{"formula": "BaSnS2", "sg": "P21/c", "case": "+1% uniaxial strain along [010]", "xc": "MACE-MPA-0 (machine-learned potential)", "volume per atom [Å³/atom]": 30.8, "expt.": "unstrained BaSnS2 (P21/c): volume 28.57 Å³/atom (diffraction)"}
{"formula": "ZnSb", "sg": "P6/mmm", "xc": "DFT (PBEsol)", "volume per atom [Å³/atom]": 22.8, "expt.": "ZnSb (Pbca): volume 24.41 Å³/atom (diffraction)"}